DFT results

rev-vdW-DF2 predicts that a sheet of GaSBr (space group Pmmn) (2 layers) has a VBM depth below vacuum of 6.56 eV. PBE+D3(BJ) gives Si incorporated on the As sublattice (Si_As) (site 3 of 8) in monoclinic As4 P1 (space group Cm) (1 out of 24) a cell length a of 13.39 Å, a cell parameter along the b axis of 3.701 Å, a cell parameter along the c axis of 9.158 Å, an average distance from the impurity site to the 3 nearest atoms of 2.460 Å and a volume change per atom of -1.299 %. DFT (PBE) gives monoclinic C4 Ge3 Si5 (space group Pm) a volume per atom of 13.8 Å^3/atom. PBE0 gives a neutral Sb-on-As antisite (Sb_As) (site 1 of 3) in monoclinic As3 In5 P1 Sb1 (space group Cm) (cell size N_atoms = 30) a computed widest DOS gap near the Fermi level E_F of 0.697 eV and a computed E_gap (HOMO-LUMO) of 0.697 eV. r2SCAN meta-GGA predicts that the (010) facet of orthorhombic digold trioxide (space group Fdd2) (6.4 Å thick layer) has a VBM depth below vacuum of 6.70 eV. DFT (PBE) gives Co incorporated on the Ru sublattice (Co_Ru) (next to 1 Ge, 6 Ru and 6 Si) in rhombohedral Ge1 Ru4 Si3 (space group R3) (1 out of 16) a computed E_gap (HOMO-LUMO) of 0.000 eV. HSE06 hybrid DFT gives the (11-20) facet of trigonal Al1 As1 Ga1 Sb1 (space group P3m1) (6.3 Å thick layer) an EA of 4.37 eV. DFT-LDA predicts that a neutral missing C atom (v_C) (next to 6 Ti) in rhombohedral C4 Nb1 Ti3 (space group R-3m) (32-atom supercell, elemental reference states) has a formation energy E_f of 0.93 eV. Measurements on bulk ZnSnO3 (R-3) find a band gap of 3.7 eV (powder, optical absorption). DFT (PBEsol) predicts that the (100) facet of monoclinic zinc metastannate (space group C2/m) (12.6 Å thick layer) has a computed lowest direct band-gap energy E_dir of 0.486 eV. LAK predicts that a neutral missing O atom (v_O) (site 5 of 6) in orthorhombic O9 Pb3 Ti2 Zr1 (space group Pmm2) (30-atom supercell, elemental reference states) (remark: doubtful: it includes the strain energy of another functional's geometry) has a formation energy E_f of 5.80 eV. r2SCAN meta-GGA predicts that the (110) facet of tetragonal C1 N1 Ti2 (space group P4/mmm) (8.5 Å thick layer) has an electron work function of 3.43 eV. revPBE predicts that a sheet of Y2C2IBr (remark: doubtful) has a mean density of states in a window of roughly ±0.4 eV centred on E_F of 0.235 states/eV per atom. When CdS (hexagonal, P63mc) is measured, the shear modulus is 15 GPa (polycrystal, 293 K) and the Young's modulus is 42 GPa (polycrystal, 293 K). DFT (PBE) gives zinc-blende CdS (space group F-43m) a G_VRH of 17.40 GPa, an E_VRH of 47.12 GPa, an elastic constant C11 of 66.83 GPa, an elastic constant C12 of 47.47 GPa and an elastic constant C44 of 25.75 GPa. DFT (PBEsol) predicts that the (100) facet of orthorhombic Pt1 Si2 Ti1 (space group Pmn21) (3.5 Å thick layer) has a γ_surf of 1.67 J/m2. DFT (PBE) gives the (010) surface of Fe2CoNi (space group Cm) (5.0 Å film) a γ_surf of 2.34 J/m2. Experiment gives bulk Sr (fcc, Fm-3m) a band gap of 0 eV (a metal, no gap). DFT (PBEsol) gives the (110) surface of Sr (space group Im-3m) (9.9 Å film) a computed band gap E_g of 0.00 eV. MACE-MPA-0 (machine-learned potential) gives monoclinic hafnium germanate (space group C2/m) a G_VRH of 28.38 GPa, an E_VRH of 79.80 GPa, an ω_max(Γ) of the simulation cell of 857.2 cm^-1, a polycrystalline Poisson's ratio ν (Hill average) of 0.406, an aggregate compressional wave velocity V_P of 5.183 km s⁻¹ and a polycrystalline shear wave velocity of 2.062 km s⁻¹. DFT (PBEsol) gives a neutral missing S atom (v_S) in trigonal S1 Se2 Sn3 (space group P-3m1) (cell size N_atoms = 24) an average outward displacement of the defect's nearest neighbors of -0.078 Å and a largest displacement of a host atom of 0.129 Å. SevenNet-0 (machine-learned potential) gives monoclinic Nb4 Ru5 Ta1 (space group C2/m) a ΔE_f of -0.24 eV atom⁻¹. HSE06@PBE predicts that an isolated sheet of I1 P1 Zn2 (remark: doubtful) has a VBM depth below vacuum of 4.46 eV. r2SCAN meta-GGA predicts that a neutral missing H atom (v_H) in fluorite-type lanthanum dihydride (space group Fm-3m) (cell size N_atoms = 48) has a mean density of states in a window of roughly ±0.4 eV centred on E_F of 0.335 states/eV per atom. As measured, NaCl (rock salt, Fm-3m) has an electron affinity of 0.5 eV (single crystal, from lowering of Na work function at Na colloids in NaCl, photoconductivity versus photoemission threshold). DFT (PBEsol) gives the (001) facet of table salt (8.4 Å thick layer) an EA of 1.67 eV. In the lab, MgTi2O5 (Cmcm) shows a volume of 11.37 Å³/atom (diffraction). MACE-MPA-0 (machine-learned potential) predicts that karrooite (magnesium dititanate) (space group Cmcm) has a volume per atom of 11.7 Å^3/atom. DFT (PBEsol) gives the (100) facet of orthorhombic Nb1 O4 Ru1 (space group Cmmm) (6.5 Å thick layer) an average nearest-neighbor distance ⟨d_NN⟩ of 1.914 Å, a film thickness measured between the outermost atomic centers of 6.010 Å and a shortest interatomic distance of 1.823 Å.